Simulation summary

AgPt2Se4 (P2/m, monoclinic) was studied in HSE, where its calculated band gap equals 0.7 eV.
Within HSE, CaO48Sr15Ta8Y8 (I-4, tetragonal) is found to have a calculated band gap of 5.5 eV.
Within HSE, Cd3Cs2Te4 (Ibam, orthorhombic) is found to have a calculated band gap of 2.5 eV. When it is measured, the band gap is 2.45 eV (single crystal, direct, undoped).
Within HSE, Cu2GeSe4Sr (Ama2, orthorhombic) is found to have a calculated band gap of 1.8 eV.
Ag16Ga8B8SeS31 (P1) was studied in r²SCANh, where its calculated band gap equals 2.8 eV.
Within HSE, GdO4Ru (C2/c, monoclinic) is found to have a calculated band gap of 2.2 eV.
BaS4Sn3 (Pm, monoclinic) was studied in r²SCAN+rVV10, where its calculated band gap equals 1.0 eV.
Within r²SCANh, Ag8Al7CrO16 (P-3m1, trigonal) is found to have a calculated band gap of 2.5 eV.
Within HSE, Heusler Ru2SnTi (Fm-3m, cubic) is found to have a calculated band gap of 0.7 eV.
Within HSEsol, Ag16Al15BTe8Se24 (P1) is found to have a calculated band gap of 2.1 eV.
Within HSE, RhNbO4 (I41md) is found to have a calculated band gap of 2.5 eV.
Within r²SCANh, Cd16Hg15MgO32 (C2/m, monoclinic) is found to have a calculated band gap of 1.8 eV.
Within HSE, AgF6LiSi (P-31c, trigonal) is found to have a calculated band gap of 5.4 eV.
O28Si7TiY8 (Cm, monoclinic) (spin-restricted) was studied in r²SCAN0, where its calculated band gap equals 7.6 eV.
AgInMg2Se4 (Cm, monoclinic) was studied in r²SCAN, where its calculated band gap equals 0.6 eV.
Hf2O15Pb5Ti3 (Pmm2, orthorhombic) was studied in HSE, where its calculated band gap equals 3.3 eV.
Within r²SCAN+rVV10, CaGa2As2O7 (R32) is found to have a calculated band gap of 4.3 eV.
Within r²SCAN+rVV10, TlAgTe2 (P4/nmm) is found to have a calculated band gap of 0.0 eV. In the lab, TlAgTe2 (phase not stated) shows a band gap of 0.6 eV.
Within G0W0 with spin-orbit coupling, Cd3Se4TeZn2 (Imm2, orthorhombic) is found to have a calculated band gap of 1.5 eV.
N3TaTi (P2_1/c, monoclinic) was studied in HSE, where its calculated band gap equals 0.0 eV.
monoclinic Ba2O4Ti was studied in r²SCAN, where its calculated band gap equals 4.8 eV.
O8SnTi3 (P2, monoclinic) was studied in r²SCANh, where its calculated band gap equals 3.8 eV.
cubic antiperovskite AsNSr3 was studied in HSE, where its calculated band gap equals 1.2 eV.
Mo2Si5Ti4 (Ibam, orthorhombic) was studied in r²SCAN, where its calculated band gap equals 0.0 eV.
Within r²SCANh, cubic S2Ti is found to have a calculated band gap of 0.3 eV. When S2Ti (P-3m1) is measured, the band gap is 0.3 eV (give or take 0.1, an indirect gap, at an unstated temperature, by angle-resolved photoemission, on a nearly stoichiometric sample).
Within HSEsol, Al31InP16Sb16 (C2, monoclinic) is found to have a calculated band gap of 1.7 eV.
Within DD-r²SCANH with spin-orbit coupling, BaGa2Se4 (Cccm, orthorhombic) is found to have a calculated band gap of 3.2 eV.
Ba2Se3Zn (Pnma, orthorhombic) was studied in DD-r²SCANH with spin-orbit coupling, where its calculated band gap equals 3.0 eV.
Within r²SCANh, scheelite-type EuMoO4 is found to have a calculated band gap of 0.7 eV.
SeSi (Cmc2_1, orthorhombic) was studied in G0W0 with spin-orbit coupling, where its calculated band gap equals 1.1 eV.
Ge2N2O (Cmc2_1, orthorhombic) was studied in HSE, where its calculated band gap equals 4.5 eV.
Within r²SCAN, Hf2In2Rh3 (R3m, rhombohedral) is found to have a calculated band gap of 0.0 eV.